Crystal	Space group	Method	Isotropic modulus of rigidity [GPa]	Polycrystalline elastic modulus E [GPa]	Poisson's ratio (polycrystalline average)	Elastic stiffness constant C11 [GPa]	Elastic stiffness constant C12 [GPa]	Elastic stiffness constant C13 [GPa]	measured
half-Heusler CoSbZr	-	LAK	82.2	204	0.242	276	60.0	60.0	Young's modulus 207 GPa (sound velocities)
B₄Tb	P4/mbm	rev-vdW-DF2	148	351	0.183	451	81.4	39.2	-